PBEsol gives Ni3AgCuIn [P-6m2] a volume of 13 Å³ per atom. PET-OMat-S (machine-learned potential) gives hexagonal CrP [P63/mmc] (started as wurtzite) a volume of 17 Å³ per atom. Experiment gives CrP (Pnma) a volume of 12.47 Å³/atom (diffraction). CHGNet 0.3.0 (machine-learned potential) gives cubic MgCAg3 [Pm-3m] a volume of 16 Å³ per atom. r2SCAN predicts that trigonal ZnCd5S5Se [P31m] has a volume of 25 Å³ per atom. r2SCAN+rVV10 gives CdZnSn2O6 [R3] (R3 order with 46% unlike pairs) a volume of 12 Å³ per atom. MACE-MPA-0 (machine-learned potential) predicts that trigonal ZnHgSe2 [P3m1] (+0.8% biaxial strain in the (10-10) plane) has a volume of 27 Å³ per atom. WC predicts that Sr2TiSnO6 [P4/mmm] has a volume of 13 Å³ per atom. PBEsol gives trigonal Bi2TlIn [P3m1] (at 3 GPa) a volume of 36 Å³ per atom.